Simulation summary

CsCu3Zn2V2O10Cl (space group C2, No. 5) was studied in r2SCAN+U, where its Curie–Weiss θ equals -62 K.

Within r2SCAN+rVV10, C8H12FeKN8 (space group C2/c) is found to have a valence-band effective DOS at 300 K of 5.4e+20 per cm³, a spacing between the uppermost valence band and the next one of like spin of 0.00 eV and an energy spacing ΔE between the α- and β-spin valence-band tops of 0.59 eV.

Within r²SCAN, BaYPd2As2 (space group P-3m1, No. 164) is found to have an E_f of -1.21 eV atom⁻¹.

W2Ru3Ga (space group P4/mmm) was studied in r²SCAN, where its Fermi-level DOS projected onto W 5d orbitals (per eV per W atom) equals 0.81, its Fermi-level DOS projected onto Ru 4d orbitals (per eV per Ru atom) equals 0.78, its Fermi-level DOS projected onto Ga 4s orbitals (per eV per Ga atom) equals 0.026 and its Fermi-level DOS projected onto Ga 4p orbitals (per eV per Ga atom) equals 0.12.

Within r2SCAN+U, La3MoO6 (space group R-3, No. 148) is found to have an O 2p PDOS per atom integrated over occupied states of 4.8 and a VBM-referenced center of mass of the occupied O 2p partial DOS of -3.01 eV.

Within r²SCAN, Yb2PdGe6 (space group Amm2, No. 38) is found to have an E_f of -0.43 eV atom⁻¹.

Within r2SCAN shifted to the HSE06 gap, Ca2BiHfO6 (space group R3) is found to have a n⊥c (λ = 589 nm) of 2.03 and a refractive index along the c axis at 589 nm of 1.91.

Within r²SCAN, CoSbTe (space group P2/m) is found to have a bulk modulus K of 96 GPa.

Within r2SCAN+rVV10, Hf2GaTe (space group Cmcm) is found to have a N(EF) of 0.30 per eV per atom.

Within r²SCAN, Zr4Ta3 (space group P6/mmm) is found to have an E_f of 0.11 eV atom⁻¹.

Within r2SCAN+rVV10, Hf3Te4 (space group C2/m, No. 12) is found to have an average Bader volume of Hf of 16.1 Å^3 and an average Bader volume of Te of 33.9 Å^3.

Cs2CoPdO4 (space group C2/m, No. 12) was studied in r2SCAN+U+rVV10 shifted to the HSE06 gap, where its zero-frequency electronic refractive index equals 2.09, its ε∞ equals 4.37, its RI at 589 nm equals 2.70, its Δn(λ → ∞) equals 0.881, its birefringence at a wavelength of 589 nm equals 2.085 and its absorption threshold for vertical transitions at α = 1 μm⁻¹ equals 2.32 eV.

RhGa4Al (space group I4/mcm) was studied in r²SCAN, where its Re εr at 633 nm wavelength equals 11 and its ε″(633 nm) equals 25.

Within r2SCAN+U+rVV10, Cu2(NO3)4·5H2O (space group C2/c, No. 15) is found to have an EFG Vzz (Cu) of -16.7 ×10²¹ V/m², a ηQ(Cu) of 0.09, a magnitude of the Cu quadrupole coupling constant of 88.7 MHz and a highest NQR transition frequency for Cu of 44.4 MHz.

Within r²SCAN, Ni5PdPt4 (space group P4/mmm, No. 123) is found to have a bulk modulus K of 222 GPa.

Within r2SCAN+rVV10 shifted to the HSE06 gap, C6H8CoO4 (space group P2/c, No. 13) is found to have an absorption threshold for vertical transitions at α = 1 μm⁻¹ of 5.22 eV, a calculated onset–gap separation (E_onset − E_gap) of 0.03 eV, an absorption threshold for vertical transitions at α = 10 μm⁻¹ of 5.68 eV, a direct absorption coefficient at 589 nm of 0.00 per μm and an ideal solar cell efficiency for a 0.5 μm thick absorber with direct absorption only of 0.0 %.

NdMg (space group Pm-3m, No. 221) was studied in r²SCAN, where its atomic volume equals 29.5 Å³ per atom. Experiment gives it a volume of 28.96 Å³/atom (diffraction).

C14H12Br2S3 (space group P21212, No. 18) was studied in r2SCAN+rVV10, where its atomic volume equals 12.3 Å³ per atom.

Within r²SCAN, Sc6As3TeSe2 (space group C2/m, No. 12) is found to have an unscreened free-carrier plasma energy ħω_p of 3.75 eV, a lowest of the three principal unscreened plasma energies of 3.07 eV, a lowest plasmon energy of 17.66 eV, a solar absorptivity of the opaque material of 61 %, a daylight transmission at 10 nm thickness of 51 % and a bandwidth of hyperbolic dispersion of 0.00 eV.

ScZrCu (space group Fmmm, No. 69) was studied in r²SCAN, where its imaginary part of the interband dielectric function at 3 eV equals 12 and its imaginary part of the interband dielectric function at 5 eV equals 7.0.

Within r²SCAN, Sr6NiAu2 (space group R-3) is found to have a logarithmic volume derivative of the magnetic moment of 2.30 and a hydrostatic bulk modulus of 17.1 GPa.

ordered Cd0.5Zn0.5O (space group Pna21, No. 33) was studied in r²SCAN, where its electron m* (∥ b) equals 0.12 m0, its conduction-band effective mass along a equals 0.12 m0 and its electron effective mass me* along the c direction equals 0.14 m0.

Within r²SCAN, Mg5AuGa2 (space group Pbam, No. 55) is found to have a minimum magnesium–gold bond distance d_min of 2.73 angstrom and a minimum magnesium–gallium bond distance d_min of 2.83 angstrom.

Within HSE, Sr3PbTe4 (space group P4/mmm, No. 123) is found to have a calculated lowest direct bandgap of 1.83 eV, a calculated fundamental gap including spin–orbit effects of 1.15 eV and a calculated minimum direct band gap with spin-orbit coupling of 1.15 eV.